- Cd2Pb3S2Te3 in R3m, no. 160: DFT-LDA (remark: without LO-TO splitting) maximum zone-center phonon frequency (no LO-TO splitting) 275 cm⁻¹
- YGe3 in Cmcm, no. 63, +2% uniaxial deformation along [010], cell otherwise fixed: GGA-PBEsol (remark: without LO-TO splitting) maximum zone-center phonon frequency (no LO-TO splitting) 241 cm⁻¹
- NaRhGa in P4/nmm, no. 129: HSE (remark: without LO-TO splitting) maximum zone-center phonon frequency (no LO-TO splitting) 270 cm⁻¹
- InTe in R3m, no. 160, under biaxial strain of -4.5% in the (0001) plane, other dimensions fixed: r2SCAN+D3(BJ) (remark: without LO-TO splitting) maximum zone-center phonon frequency (no LO-TO splitting) 222 cm⁻¹
- SrLa2S2F4 in I4/mmm, no. 139, biaxially strained by -0.5% in the (001) plane: HSE (remark: without LO-TO splitting) maximum zone-center phonon frequency (no LO-TO splitting) 380 cm⁻¹
- ReIr3 in P63/mmc, no. 194: PET-OMat-S (machine-learned potential) (remark: without LO-TO splitting) maximum zone-center phonon frequency (no LO-TO splitting) 196 cm⁻¹
- ScPdCuGe2 in I-4m2, no. 119, biaxially strained by -1.2% in the (001) plane: r²SCAN (remark: without LO-TO splitting) maximum zone-center phonon frequency (no LO-TO splitting) 304 cm⁻¹
- Ni2Fe3 in Immm: HSE (remark: doubtful: it relaxed to a cell whose proportions differ from the given one's by over 8%; without LO-TO splitting) maximum zone-center phonon frequency (no LO-TO splitting) 264 cm⁻¹
- SrLi2SiTe4 in I-42m, no. 121: MACE-MPA-0 (machine-learned potential) (remark: without LO-TO splitting) maximum zone-center phonon frequency (no LO-TO splitting) 320 cm⁻¹
- Ba2YAuO6 in Fm-3m, no. 225: optPBE-vdW (remark: without LO-TO splitting) maximum zone-center phonon frequency (no LO-TO splitting) 693 cm⁻¹
- ordered Cd0.5Hg0.5S in I-42d, no. 122: SevenNet-0+D3(BJ) (machine-learned potential) (remark: without LO-TO splitting) maximum zone-center phonon frequency (no LO-TO splitting) 277 cm⁻¹
- BaCaAg2As2 in P-3m1, no. 164, biaxially strained by +2% in the (11-20) plane: optB88-vdW (remark: doubtful: differences from other cells or methods may come from unequal k-meshes, smearings or other settings; without LO-TO splitting) maximum zone-center phonon frequency (no LO-TO splitting) 187 cm⁻¹
- CuCoPd2As2 in P-4m2: GGA-PBEsol (remark: without LO-TO splitting) maximum zone-center phonon frequency (no LO-TO splitting) 250 cm⁻¹
- KHgSb in P63/mmc: GGA-PBEsol (remark: without LO-TO splitting) maximum zone-center phonon frequency (no LO-TO splitting) 137 cm⁻¹
- GeSe in R-3m, no. 166: BEEF-vdW (remark: doubtful: it relaxed to a cell whose proportions differ from the given one's by over 8%; without LO-TO splitting) maximum zone-center phonon frequency (no LO-TO splitting) 247 cm⁻¹; vs experiment: GeSe (gamma, hexagonal layered, P63mc): highest zone-centre phonon 269 cm⁻¹ (Raman spectroscopy)
- GaAl3As2Sb2 in P3m1, +2.25% shear strain between [0001] and [11-20]: PET-OMat-S (machine-learned potential) (remark: without LO-TO splitting) maximum zone-center phonon frequency (no LO-TO splitting) 353 cm⁻¹
- HfInSn in Cmcm: r²SCAN (remark: without LO-TO splitting) maximum zone-center phonon frequency (no LO-TO splitting) 180 cm⁻¹
- HfSc3Ta4Ga4 in I4mm, no. 107: SevenNet-0 (machine-learned potential) (remark: without LO-TO splitting) maximum zone-center phonon frequency (no LO-TO splitting) 180 cm⁻¹
- Sc3InAl2N6 in P-3m1: GGA-PBEsol (remark: without LO-TO splitting) maximum zone-center phonon frequency (no LO-TO splitting) 712 cm⁻¹
- GaAl3As3Sb in P3m1, no. 156: GFN1-xTB (tight binding) (remark: without LO-TO splitting) maximum zone-center phonon frequency (no LO-TO splitting) 394 cm⁻¹
- NiPtF6 in R-3, no. 148: r²SCAN (remark: without LO-TO splitting) maximum zone-center phonon frequency (no LO-TO splitting) 587 cm⁻¹
- Al6PAs4Sb in P3m1: PET-OMat-S (machine-learned potential) (remark: without LO-TO splitting) maximum zone-center phonon frequency (no LO-TO splitting) 417 cm⁻¹
- AgPdGa in P-6m2: r²SCAN (remark: without LO-TO splitting) maximum zone-center phonon frequency (no LO-TO splitting) 214 cm⁻¹
- In3NAs2 in P3m1, no. 156, biaxially strained by +2% in the (10-10) plane: r²SCAN (remark: without LO-TO splitting) maximum zone-center phonon frequency (no LO-TO splitting) 481 cm⁻¹
- SrMgSi in P42/mmc, no. 131: PET-OMat-S (machine-learned potential) (remark: without LO-TO splitting) maximum zone-center phonon frequency (no LO-TO splitting) 262 cm⁻¹
- ZrPdCuSn in F-43m, no. 216: PET-MAD-S 1.6 (machine-learned potential) (remark: without LO-TO splitting) maximum zone-center phonon frequency (no LO-TO splitting) 169 cm⁻¹
- Ti6Mn3TlCd2 in Cmmm, no. 65: PET-OMat-S (machine-learned potential) (remark: without LO-TO splitting) maximum zone-center phonon frequency (no LO-TO splitting) 291 cm⁻¹
- double perovskite Ba2ZnWO6: GGA-PBEsol (remark: without LO-TO splitting) maximum zone-center phonon frequency (no LO-TO splitting) 808 cm⁻¹; vs experiment: highest zone-centre phonon 822 cm⁻¹ (powder, Raman)
- IrNiSi2 in Pmc21: HSE (remark: without LO-TO splitting) maximum zone-center phonon frequency (no LO-TO splitting) 455 cm⁻¹
- Hf2Ti2O in P4/mmm, no. 123, +1% uniaxial deformation along [110]: GGA-PBEsol (remark: without LO-TO splitting) maximum zone-center phonon frequency (no LO-TO splitting) 497 cm⁻¹
- Ga3AlP3Sb in R3m: r²SCAN (remark: without LO-TO splitting) maximum zone-center phonon frequency (no LO-TO splitting) 410 cm⁻¹
- LiAgSe in F-43m, no. 216, at the lattice parameters of LiAgTe: GGA-PBEsol (remark: without LO-TO splitting) maximum zone-center phonon frequency (no LO-TO splitting) 166 cm⁻¹